DFT results

DFT (PBEsol) predicts that OsAl2B2 (space group P4/mbm) has a V/N of 10.4 A^3/atom.
r²SCAN+D3(BJ) predicts that cubic NaO3Cl has a V/N of 13.7 A^3/atom. In the lab, it shows a volume of 14.24 Å³/atom (diffraction).